r²SCAN+rVV10 run on CuTiPSe₅ (P-1) finished: mean atoms-in-molecules (AIM) charge on Cu = 0.37 e, mean atoms-in-molecules (AIM) charge on Ti = 1.68 e, mean atoms-in-molecules (AIM) charge on P = 0.51 e, mean atoms-in-molecules (AIM) charge on Se = -0.51 e
r²SCAN+rVV10 run on indium selenide (In₂Se₃) (Imm2) finished: bulk modulus B = 29 GPa [experiment: In2Se3 (beta' (monoclinic, layered), C2/m): bulk modulus 41.7 GPa (powder, synchrotron XRD in diamond anvil cell)]
r²SCAN run on scandium iridium germanide (ScIrGe) (P4/nmm) finished: free-carrier plasma frequency = 2.55 eV, root-mean-square Fermi velocity = 3.76 ×10⁵ m/s, ρ·λ = 30.2 ×10⁻¹⁶ Ω m², minimum plasma frequency = 2.26 eV, highest plasma frequency ωp in any direction = 3.04 eV, resistivity–mean free path product along the best axis = 23.6 ×10⁻¹⁶ Ω m²
r²SCAN run on nickel gallium germanide (Ni₂GaGe₂) (Pmmn) finished: reflectivity at 450 nm = 54 %, reflectivity at 550 nm = 60 %, reflectivity at 633 nm = 60 %, reflectivity at 650 nm = 60 %
r²SCAN run on MgIr₃(SO₄)₆ (R3) finished: calculated full band gap of the gapped spin channel = 2.67 eV
r²SCAN+rVV10 run on barium tin antimonide (BaSnSb₂) (I4/mcm) finished: bulk modulus B = 36 GPa
r²SCAN+rVV10 run on Gd2SiCl2 (P-3m1) finished: E(VB) − E(VB−1) in the spin channel of the valence-band maximum = 0.00 eV
r²SCAN run on hafnium zirconium palladium antimonide (Hf₂ZrPd₄Sb₄) (Pm) finished: density of states at the Fermi level with spin-orbit coupling = 0.15 per eV per atom